Simulation summary

compound  space group  system  observed  theory  remark  result
(100) CuPtCo surface  I4mm, no. 107  film 4.0 angstroms in thickness  -  LDA  -  work function 5.19 eV
BaIrRhP2  I-4m2  (100) surface, 7.8 Å film  -  HSE06  doubtful: it includes the strain energy of another functional's geometry  surface energy 0.89 J/m²
α-sodium trioxovanadate(V)  -  N_O center (2-fold site), 1-in-24 replacement  -  HSE06  -  lattice constant a 10.62 Å; lattice constant b 9.758 Å; lattice constant c 5.923 Å; mean distance from the doped site to its 2 nearest neighbours 1.844 Å; change in volume per atom 0.898 %
(100) Cr2GdSi2 surface  I4/mmm, no. 139  film 3.8 angstroms in thickness  -  PET-OMat-S (machine-learned potential)  -  surface energy 2.18 J/m²
ThCr2Si2-type Co2NdP2  -  -  ordered moment = 2.78 μB (for Nd, 2 K, neutron powder diffraction)  TM  -  density of states within about 0.2 eV of the Fermi level 0.487 states/eV per atom; spin polarisation near the Fermi level 27.50 %; largest spin moment on one atom 2.885 μB
AuSrF4  I4/mcm, no. 140  Au_i× center, 24-atom supercell, elemental reference states  -  r2SCAN  doubtful  formation energy 1.21 eV
ordered PtS0.5Se1.5  P3m1, no. 156  V_S× center, 24-atom host supercell  -  r2SCAN+D3(BJ)  -  mean outward shift of the defect site's first shell of neighbours 0.084 Å; largest shift of a host atom 0.187 Å
BaLa2O2  I4/mmm  (101) surface, 12.2 Å film  -  r2SCAN  -  density of states within about 0.2 eV of the Fermi level 0.928 states/eV per atom
ilmenite CdSnO3  R-3  P substituting for Cd, 1 in 8  -  PBEsol  -  substitution energy 1.33 eV
CuPtTe4  P2/m, no. 10  V_Cu× center, 48-atom host supercell  -  SCAN+rVV10  -  density of states within about 0.4 eV of the Fermi level 0.472 states/eV per atom
Pd8Fe2Sb  C2/m, no. 12  -  -  PBEsol  -  shortest distance between two atoms 2.574 Å
(110) AlPd2Ti2Sb surface  I-42d, no. 122  film 8.5 angstroms in thickness  -  PBEsol  -  surface energy 1.80 J/m²
(100) Ag6Pd2Pt surface  C2/m, no. 12  film 4.2 angstroms in thickness  -  PBEsol  -  surface energy 1.47 J/m²
PtAg3  C2/m  (010) surface, 7.1 Å film  -  LDA  -  density of states within about 0.2 eV of the Fermi level 0.298 states/eV per atom
CoLa2Ba  R3m, no. 160  -  -  PET-OMat-S (machine-learned potential)  -  bulk modulus 19 GPa
In5Ga3Te8  I4/mmm  -  -  LDA  -  density of states within about 0.4 eV of the Fermi level 0.413 states/eV per atom